Formula; Space group; System; Theory; Result; experiment
CrN5Ti2Zr2; Cm, No. 8; parallel spin alignment; PBEsol; "length of lattice vector a 5.334 Å; cell length b 3.079 Å; lattice parameter c 12.42 Å; theoretical density 6.581 g/cm³; average nearest-neighbor distance 2.141 Å"; -
arsenopyrite-type rhodium diantimonide; -; +2.4% strain applied along the [100] axis; r2SCAN; "length of lattice vector a 6.816 Å; cell length b 6.578 Å; lattice parameter c 6.746 Å; theoretical density 8.566 g/cm³; average nearest-neighbor distance 2.632 Å; shortest Sb–neighbor distance in the first coordination shell 2.605 Å"; "RhSb2 (P21/c): a = 6.616, b = 6.56, c = 6.686 Å (powder, on the paper's own axes); unstrained RhSb2 (arsenopyrite, P21/c): density 8.867 g/cm³ (298 K)"
AlBiGaN; Pmn21, No. 31; (010) biaxial strain, ε = +2.4%; r²SCAN+D3(BJ); "length of lattice vector a 3.268 Å; cell length b 9.272 Å; lattice parameter c 5.376 Å; theoretical density 6.518 g/cm³; average nearest-neighbor distance 2.131 Å; shortest N–neighbor distance in the first coordination shell 1.875 Å"; -
La3MgN; Pmmm, No. 47; (010) biaxial strain, ε = -2%; r2SCAN; "length of lattice vector a 3.632 Å; cell length b 5.240 Å; lattice parameter c 7.196 Å; theoretical density 5.518 g/cm³; average nearest-neighbor distance 2.759 Å; shortest N–neighbor distance in the first coordination shell 2.526 Å"; -
BaCo4P8Sr; P4/mmm, No. 123; under 12 GPa; r2SCAN; "length of lattice vector a 6.397 Å; lattice parameter c 5.275 Å; theoretical density 5.449 g/cm³; average nearest-neighbor distance 2.244 Å; shortest P–neighbor distance in the first coordination shell 2.106 Å; distance from P to its farthest first-shell neighbor 2.198 Å"; -
Cs4CuO2RbSe; P4/mmm, No. 123; -; HSE06; "length of lattice vector a 5.920 Å; lattice parameter c 9.164 Å; theoretical density 4.093 g/cm³; average nearest-neighbor distance 2.659 Å"; -
Fe2InSi; P4/mmm, No. 123; without spin polarization; PBEsol; "length of lattice vector a 2.829 Å; lattice parameter c 6.244 Å; theoretical density 8.460 g/cm³; average nearest-neighbor distance 2.460 Å"; -
Ti3TaTl2C2; P3m1; at 1.5 GPa; r2SCAN; "length of lattice vector a 3.149 Å; lattice parameter c 14.16 Å; theoretical density 10.34 g/cm³; average nearest-neighbor distance 2.351 Å; shortest C–neighbor distance in the first coordination shell 2.120 Å; distance from C to its farthest first-shell neighbor 2.187 Å"; -
AgLaNZr; Cmcm, No. 63; (100) biaxial strain, ε = +2%; r2SCAN; "length of lattice vector a 3.463 Å; cell length b 20.05 Å; lattice parameter c 4.643 Å; theoretical density 7.254 g/cm³; average nearest-neighbor distance 2.510 Å; shortest Zr–neighbor distance in the first coordination shell 2.254 Å"; -
C8H8Br4; P21/c, No. 14; (001) biaxial strain, ε = +0.75%; HSE06+D3; "length of lattice vector a 6.708 Å; cell length b 12.69 Å; lattice parameter c 8.485 Å; theoretical density 2.518 g/cm³; average nearest-neighbor distance 1.298 Å; shortest H–neighbor distance in the first coordination shell 1.088 Å"; C8H8Br4 (P21/c): a = 6.603 Å (173 K, X-ray diffraction, on the paper's own axes)
AlMn5Ti6; Immm, No. 71; -; PBEsol; "length of lattice vector a 4.180 Å; cell length b 5.989 Å; lattice parameter c 12.60 Å; theoretical density 6.204 g/cm³; average nearest-neighbor distance 2.540 Å"; -
hexagonal zinc(II) sulfide; -; (11-20) biaxial strain, ε = -3%; PBEsol; "length of lattice vector a 3.724 Å; lattice parameter c 6.020 Å; theoretical density 4.352 g/cm³; average nearest-neighbor distance 2.289 Å; shortest Zn–neighbor distance in the first coordination shell 2.289 Å; distance from Zn to its farthest first-shell neighbor 2.305 Å"; "unstrained ZnS (wurtzite 2H, P63mc): density 4.09 g/cm³ (X-ray density); unstrained ZnS (α, P63mc): a = 3.81, c = 6.26 Å (300 K)"
Ba6Bi3N2; I4/mmm, No. 139; -1% strain applied along the [110] axis; r2SCAN; "length of lattice vector a 5.355 Å; lattice parameter c 28.82 Å; theoretical density 5.944 g/cm³; average nearest-neighbor distance 2.913 Å; shortest Bi–neighbor distance in the first coordination shell 3.644 Å; distance from Bi to its farthest first-shell neighbor 4.283 Å"; -
NbV2S2Se4; P3m1; no spin; rev-vdW-DF2; "length of lattice vector a 3.311 Å; lattice parameter c 19.03 Å; theoretical density 5.281 g/cm³; average nearest-neighbor distance 2.482 Å"; -
Mo2PtSe6; C2/m, No. 12; -; r²SCAN+rVV10; "length of lattice vector a 14.30 Å; cell length b 3.413 Å; lattice parameter c 8.598 Å; theoretical density 7.229 g/cm³; average nearest-neighbor distance 2.503 Å; β angle of the conventional unit cell 109.5 degrees"; -
Ba4IrO6; R-3c; -; r2SCAN; "length of lattice vector a 10.25 Å; lattice parameter c 12.62 Å; theoretical density 7.260 g/cm³; average nearest-neighbor distance 2.306 Å"; -
S4Te2Ti3; P-3m1, No. 164; -; r²SCAN+rVV10; "length of lattice vector a 3.522 Å; lattice parameter c 18.41 Å; theoretical density 4.427 g/cm³; average nearest-neighbor distance 2.498 Å"; -
palladium diselenide; Pa-3, No. 205; under 6 GPa; r2SCAN; "length of lattice vector a 6.121 Å; theoretical density 7.657 g/cm³; average nearest-neighbor distance 2.443 Å; shortest Se–neighbor distance in the first coordination shell 2.383 Å; distance from Se to its farthest first-shell neighbor 2.564 Å; volume change -5.491 %"; PdSe2 (distorted pyrite-type orthorhombic, Pbca) at ambient pressure: density 6.77 g/cm³
Fe3Ni2Pd2Pt; Amm2, No. 38; (010) biaxial strain, ε = +0.5%; PBEsol; "length of lattice vector a 2.644 Å; cell length b 14.68 Å; lattice parameter c 5.218 Å; theoretical density 11.36 g/cm³; average nearest-neighbor distance 2.512 Å; shortest Fe–neighbor distance in the first coordination shell 2.452 Å"; -
As4La3P2Y3; C2, No. 5; -1.5% strain applied along the [010] axis; r2SCAN; "length of lattice vector a 7.336 Å; cell length b 12.47 Å; lattice parameter c 7.334 Å; theoretical density 5.481 g/cm³; average nearest-neighbor distance 2.933 Å; shortest As–neighbor distance in the first coordination shell 2.929 Å"; -
InSbTe2; C2/m, No. 12; under 2 GPa; r2SCAN; "length of lattice vector a 18.38 Å; cell length b 4.214 Å; lattice parameter c 7.279 Å; theoretical density 5.802 g/cm³; average nearest-neighbor distance 2.871 Å; shortest Te–neighbor distance in the first coordination shell 2.836 Å"; -
Ru6CoAg; Pm-3; -; r2SCAN; "length of lattice vector a 4.822 Å; theoretical density 11.45 g/cm³; average nearest-neighbor distance 2.441 Å"; -
SrMoO4; I41/a; at 16 GPa; HSE06; "length of lattice vector a 5.195 Å; lattice parameter c 11.20 Å; theoretical density 5.438 g/cm³; average nearest-neighbor distance 1.865 Å"; "SrMoO4 (I41/a) at ambient pressure: a = 5.411, c = 12.056 Å (diffraction); SrMoO4 (scheelite, I41/a) at ambient pressure: density 4.662 g/cm³"
Mo3NiW2; Cm, No. 8; -; r2SCAN; "length of lattice vector a 9.097 Å; cell length b 2.629 Å; lattice parameter c 8.550 Å; theoretical density 13.08 g/cm³; average nearest-neighbor distance 2.625 Å; β angle of the conventional unit cell 117.5 degrees"; -